## MgPb4S4Se (Imm2)
PET-MAD-S 1.6 (machine-learned potential) results
volume: 26 Å³ per atom

## Nb6AlSn (Pm-3)
SevenNet-l3i5 (machine-learned potential) results
volume: 18 Å³ per atom

## ordered Ta0.5Nb0.5As (Pc)
r2SCAN results
volume: 17 Å³ per atom

## La8P4Se3 (C2/m)
BEEF-vdW results
volume: 30 Å³ per atom

## SiGeN4 (P21/c)
PET-OMat-S (machine-learned potential) results
volume: 8 Å³ per atom

## In2Cu2Hf2SeS5 (Pm)
PBEsol results
volume: 21 Å³ per atom

## Ba4MgZnBi4 (I222)
PET-OMat-S (machine-learned potential) results
volume: 40 Å³ per atom

## GeSc2Te4 (I-4)
r2SCAN results
volume: 37 Å³ per atom

## Au2Cl3F (C2)
optB88-vdW results
volume: 23 Å³ per atom

## ordered GeSe0.5Te0.5 (R3m)
HSE06 results
volume: 25 Å³ per atom

## InAl4P3Sb2 (R3m)
PET-OMAD-S (machine-learned potential) results
volume: 25 Å³ per atom

## ScCoTiSi2 (C2/m)
r2SCAN results
volume: 15 Å³ per atom

## Ag2BiSbF8 (I4/mmm)
r2SCAN results
volume: 15 Å³ per atom

## elpasolite Rb2NaCuF6
r2SCAN results
volume: 15 Å³ per atom

## SnGeTe3S (P1)
PBEsol results
volume: 32 Å³ per atom

## tetragonal scheelite BiVO4 (I41/a)
MACE-MPA-0+D3(BJ) (machine-learned potential) results
volume: 13 Å³ per atom
measured: BiVO4 (Pbcn): volume 13.44 Å³/atom (diffraction)

## alpha-ZrSi (Pnma)
PET-MAD-S 1.6 (machine-learned potential) results
volume: 18 Å³ per atom
measured: volume 17.41 Å³/atom (diffraction)

## Zn2In3 (P4/mbm)
r2SCAN results
volume: 22 Å³ per atom

## Ta3Nb2Ge (Cmmm)
PET-OMat-S (machine-learned potential) results
volume: 18 Å³ per atom

## Ti6As2O (C2/m)
MACE-MPA-0 (machine-learned potential) results
volume: 14 Å³ per atom

## Au3Ag2CuIn2 (Cm)
PBEsol results
volume: 18 Å³ per atom

## Sc4SbAs3O12 (R3m)
HSE06 results
volume: 15 Å³ per atom

## IrRh2Pt (P4/mmm)
r2SCAN results
volume: 14 Å³ per atom

## In2SbSe (C2/m)
PBEsol results
volume: 26 Å³ per atom